| compound | symmetry | system | functional | cell volume per atom [Å³/atom] | observed |
|---|---|---|---|---|---|
| rock-salt NaBr | Fm3̄m | [001] axis strained uniaxially by +1% | PBE | 27.5 | unstrained NaBr (Fm-3m): volume 26.65 Å³/atom (305 K, diffraction) |